Calculated properties

cinnabar CdTe in P3121, #152, (10-10) face, 5.2 Å thin film by HSE06@PBE → EA 4.37 eV [observed: CdTe (cubic, F-43m): electron affinity = 4.28 eV]
SnBiSbS4, 2D slab by HSE06@PBE (remark: doubtful) → EA 5.08 eV
delta-GaSe in P63mc, sheet, 4 layers by SCAN (remark: doubtful) → EA 3.99 eV [observed: GaSe (phase not stated): electron affinity = 3.35 eV]
GeSiO4 in P-421m, #113, (100) face, 8.6 Å thin film by r2SCAN → EA 5.21 eV
InGa2AlSb4 in P3m1, #156, (11-20) face, 8.8 Å thin film by PBEsol → EA 3.95 eV
ZrGeO4 in I41/a, #88, (001) face, 7.9 Å thin film by PBE → EA 3.90 eV
alpha-GeSe, 2D slab, number of layers: 4 by r2SCAN+rVV10 → EA 3.72 eV [observed: GeSe (Pnma): electron affinity = 4.27 eV (ionisation energy less the band gap)]
Zn5S3Se2 in R3m, (11-20) surface, 5.9 Å film by RPBE → EA 3.16 eV
WMo2S6 in Cm, sheet, 2 layers by PBE+D3(BJ) (remark: doubtful) → EA 4.03 eV
InGaPAs in Cm, (010) surface, 10.2 Å film by PBE → EA 4.04 eV
Li4C2PN3 in Amm2, #38, (110) face, 6.0 Å thin film by HSE06@PBE → EA 1.55 eV
Cs2SnI6 double perovskite, (111) face, 7.0 Å thin film by revPBE+D3(BJ) → EA 4.98 eV
HfZrO4 in Pmmn, #59, (100) face, 7.1 Å thin film by PBEsol → EA 2.35 eV
GaSb, thin film exposing the (110) face, about 9 Å thick, with phosphorus in place of the outermost antimony by HSE06@PBE → EA 4.39 eV
SnSi2Ge3 in I-4m2, #119, (100) face, H-terminated 8.1 Å slab by PBE → EA 3.51 eV
Si2N2O, thin film exposing the (110) face, about 9 Å thick, with antimony in place of the outermost nitrogen by PBE → EA 4.25 eV
SrPbF4 in R-3m, #166, (11-20) face, 8.3 Å thin film by RPBE+D3 → EA 1.12 eV
TlGaTe2 in I4/mcm, #140, (100) face, 4.2 Å thin film by HSE06@PBE → EA 4.26 eV
BN in P-6m2, #187, 2D slab, number of layers: 2 by HSE06 (remark: doubtful) → EA 0.97 eV [observed: BN (cubic, F-43m): electron affinity = -0.3 eV]
GaTe in R3m, #160, 2D slab, number of layers: 3 by PBE+D3(BJ) (remark: doubtful) → EA 4.11 eV
Hf2SnS6 in C2/m, #12, 2D slab, number of layers: 2 by HSE06@PBE → EA 5.18 eV
schiavinatoite (BNbO4), (110) face, 8.9 Å thin film by PBE → EA 5.22 eV
Si3C2Ge in C2, (100) surface, 14.9 Å film by PBE → EA 4.89 eV
Ag3Br2I in I4/mmm, #139, (110) face, 5.8 Å thin film by PBE+D3 → EA 3.77 eV